Computed values

When Ti6BSi2 (space group P-62m) is calculated with PBEsol, the atomic volume is 14 Å³ per atom. As measured, Ti6BSi2 (P-62m) has a volume of 14.86 Å³/atom (diffraction).